Computed values

r2SCAN+rVV10 gives CoMn₂S₃ (Cm) a mean atomic volume of 20 A^3/atom.
r²SCAN gives RaAg₂Au₄ (P1̄) a mean atomic volume of 23 A^3/atom.
r²SCAN predicts that Pd₃Ge₂O₅ (Pmn2₁) has a mean atomic volume of 11 A^3/atom.
r2SCAN+rVV10 gives Al₃CO₂ (P3) (spin polarization neglected) a mean atomic volume of 10 A^3/atom.
r²SCAN gives PaMn₂Al₂ (I4/mmm) a mean atomic volume of 19 A^3/atom.
r2SCAN+rVV10 gives trigonal Mg₃As₂ a mean atomic volume of 21 A^3/atom. Measurements on Mg3As2 (Pn-3m) find a volume of 22.70 Å³/atom (diffraction).
r2SCAN+rVV10 gives ScTaO3S (P-1) a mean atomic volume of 13 A^3/atom.
r2SCAN+rVV10 predicts that Mo₂Sb₃P₂ (P1) has a mean atomic volume of 22 A^3/atom.
r²SCAN gives Sc₂NbO₅ (C2/m) a mean atomic volume of 13 A^3/atom.
r²SCAN predicts that YZn₂MoO₆ (Pca2₁) has a mean atomic volume of 12 A^3/atom.
r²SCAN gives CaSn₂Se₄F₂ (P3̄m1) a mean atomic volume of 24 A^3/atom.
r²SCAN predicts that Al₄Ru₃O₁₂ (P2₁/c) has a mean atomic volume of 9 A^3/atom.
r²SCAN gives Rb₃AgO(NO₃)F (P6̄2m) (spin polarization neglected) a mean atomic volume of 20 A^3/atom.
r²SCAN gives Cr₅C₂Se (Cmmm) a mean atomic volume of 13 A^3/atom.
r²SCAN gives LiV4TlC42S8 (P3) a mean atomic volume of 13 A^3/atom.
r²SCAN gives KTiO2 (R-3m) a mean atomic volume of 13 A^3/atom.
r²SCAN gives AuInHfO₅ (C2/c) a mean atomic volume of 14 A^3/atom.
r2SCAN+rVV10 gives BiAuHfTe₄ (C2/m) a mean atomic volume of 33 A^3/atom.
r²SCAN predicts that Ti₂RhCu₂Ge₂Si₂ (P4/nmm) has a mean atomic volume of 14 A^3/atom.
r²SCAN predicts that Ti6GaAl (Fm-3m) has a mean atomic volume of 16 A^3/atom.
r²SCAN gives Y3NiHfN5 (P21/c) a mean atomic volume of 13 A^3/atom.
r2SCAN+rVV10 predicts that Ru₃AlSn₄ (P4̄n2) (spin polarization neglected) has a mean atomic volume of 18 A^3/atom.
r²SCAN gives MnSe2 (Pnnm) a mean atomic volume of 22 A^3/atom. Measurements on MnSe2 (Pa-3) find a volume of 22.02 Å³/atom (diffraction).
r²SCAN predicts that InWN₃ (R3m) has a mean atomic volume of 12 A^3/atom.
r²SCAN gives Sr₂InF₇ (P2₁/c) a mean atomic volume of 14 A^3/atom. In experiments on it, the volume is 13.81 Å³/atom (diffraction).
r²SCAN predicts that YIn₃N₄ (P2/m) has a mean atomic volume of 15 A^3/atom.
r²SCAN gives Sc₂Fe₃Si₃ (P4/nmm) a mean atomic volume of 15 A^3/atom.
r2SCAN+U gives HoCdMnScO₆ (P1̄) a mean atomic volume of 11 A^3/atom.
r²SCAN predicts that Cu₅O₄F (Pma2) has a mean atomic volume of 11 A^3/atom.
r2SCAN+rVV10 predicts that GdNbSiN₄ (C2/c) has a mean atomic volume of 14 A^3/atom.
r2SCAN+U gives Cu₂SiO₄ (R3̄) a mean atomic volume of 11 A^3/atom.
r2SCAN+rVV10 predicts that CuAuTa₂Se₅ (Pm) has a mean atomic volume of 22 A^3/atom.